Computed values

Ga3P2As (Imm2) / GFN1-xTB (tight binding) / volume 22.9 Å³/atom
ordered Ga0.5Al1.5O3 (R3) / DFT (r2SCAN) / volume 8.8 Å³/atom
NbCr3C4 (Pmmm) / DFT (PBE) / volume 9.4 Å³/atom
ordered Si0.875Ge0.125 (P-43m), biaxially strained by -2.4% in the (001) plane / GFN1-xTB (tight binding) / volume 21.7 Å³/atom
WMnZn (Ama2) / DFT (PBE) / volume 13.3 Å³/atom
ZrMoCSi (R3m) / DFT (PBEsol) / volume 14.2 Å³/atom
RuSe2 (Pnnm) / DFT (PBE) / volume 18.7 Å³/atom; vs expt.: RuSe2 (Pa-3): volume 17.41 Å³/atom (diffraction)
Ru7B3 (P6_3mc) / PET-MAD-S 1.6 (machine-learned potential) / volume 11.3 Å³/atom; vs expt.: volume 11.37 Å³/atom (diffraction)